DFT results

HSE06 gives Cd2Si2PAs3 [C2, no. 5] an E_form of -0.22 eV atom⁻¹.
LDA predicts that YLaAl2O6 [R-3] (remark: doubtful: it includes the strain energy of another functional's geometry) has an E_form of -3.54 eV atom⁻¹.
HSE06 gives Au9InSb2 [P-3m1, no. 164] an E_form of 0.01 eV atom⁻¹.
rev-vdW-DF2 gives HfPt2Se5Te [P3m1, no. 156] (remark: doubtful: it includes the strain energy of another functional's geometry) an E_form of -0.66 eV atom⁻¹.
SOGGA predicts that BaSrRh2Co2As4 [C222, no. 21] has an E_form of -0.70 eV atom⁻¹.
PBEsol gives Si4GePt3 [R3, no. 146] an E_form of -0.22 eV atom⁻¹.
r²SCAN+SOC predicts that MgYAuGa [F-43m, no. 216] has an E_form of -0.69 eV atom⁻¹.
r²SCAN predicts that C4SiGe5 [Cm, no. 8] has an E_form of 0.58 eV atom⁻¹.
SevenNet-0 (machine-learned potential) predicts that Pd3RuSi8 [Pm-3m, no. 221] has an E_form of -0.34 eV atom⁻¹.
PET-OMat-S (machine-learned potential) predicts that BaHfSb2 [R-3m, no. 166] has an E_form of -0.70 eV atom⁻¹.
MACE-MPA-0 (machine-learned potential) predicts that PtAg3 [C2/m, no. 12] has an E_form of -0.01 eV atom⁻¹.
PBEsol gives HgBe4S5 [I-4m2, no. 119] an E_form of -0.88 eV atom⁻¹.
r²SCAN gives CsRbS [P63/mmc] an E_form of -1.19 eV atom⁻¹.
mBEEF gives In2AlPAs2 [P3m1, no. 156] (remark: doubtful: it includes the strain energy of another functional's geometry) an E_form of -0.42 eV atom⁻¹.
PET-OMat-S (machine-learned potential) gives Ni2AuIn2 [P3m1, no. 156] an E_form of -0.15 eV atom⁻¹.
PET-OMAD-S (machine-learned potential) predicts that YPt2Ge2 [I4/mmm] has an E_form of -0.84 eV atom⁻¹.
PBEsol gives BaSnS3 [C2/m, no. 12] an E_form of -1.15 eV atom⁻¹.
HSE06 gives Al5P3BiSb [R3m, no. 160] an E_form of -0.40 eV atom⁻¹.
BEEF-vdW gives TiMoS3Se [P3m1, no. 156] an E_form of -0.98 eV atom⁻¹.
r²SCAN predicts that SrIn2P2 [R-3m, no. 166] has an E_form of -0.78 eV atom⁻¹.
PBEsol predicts that Ag5BiF8 [C2/m, no. 12] has an E_form of -1.25 eV atom⁻¹.
vdW-DF2 predicts that rhombohedral LaFeO3 [R-3c] (remark: doubtful) has an E_form of -2.74 eV atom⁻¹. Measurements on LaFeO3 (Pnma) find a formation enthalpy of -1351 kJ/mol, or -2.801 eV/atom (compiled experimental thermochemistry).
r²SCAN+rVV10 gives Sc2Rh2Zn [Immm, no. 71] (remark: doubtful: it includes the strain energy of another functional's geometry) an E_form of -0.81 eV atom⁻¹.
PET-OMat-S (machine-learned potential) predicts that CaZnAuAl [Cmc21, no. 36] has an E_form of -0.52 eV atom⁻¹.
SOGGA predicts that InAl3As4 [P3m1, no. 156] has an E_form of -0.28 eV atom⁻¹.
PBEsol gives Ni2AuSn [Cmcm, no. 63] an E_form of -0.15 eV atom⁻¹.
PBEsol predicts that Ca4Al3CoO10 [C2, no. 5] has an E_form of -2.78 eV atom⁻¹.
PBEsol gives Al7P2Bi3Sb2 [R3m, no. 160] an E_form of -0.07 eV atom⁻¹.
vdW-DF predicts that Ga5AsSb4 [Imm2, no. 44] (remark: doubtful: it includes the strain energy of another functional's geometry) has an E_form of -0.17 eV atom⁻¹.
HSE06 gives K3RbLi2Bi2 [Pm, no. 6] an E_form of -0.49 eV atom⁻¹.
rVV10 gives HfV3S3Se5 [Pm, no. 6] an E_form of -0.90 eV atom⁻¹.
rev-vdW-DF2 predicts that BaSbO3 [R-3, no. 148] (remark: doubtful: it includes the strain energy of another functional's geometry) has an E_form of -2.26 eV atom⁻¹.